* beta-CuCNS [R3m, no. 160], uniaxial strain ∥ [11-20]: -0.8%: DSH theoretical lowest direct bandgap 4.824 eV; vs experiment: CuCNS (rhombohedral beta-CuCNS, R3m): smallest direct gap 3.84 eV (film, UV-vis absorption)
* LaCuOSe [P4/nmm, no. 129]: r²SCAN+D4 theoretical lowest direct bandgap 1.834 eV; vs experiment: band gap 2.8 eV (powder, diffuse reflectance absorption edge)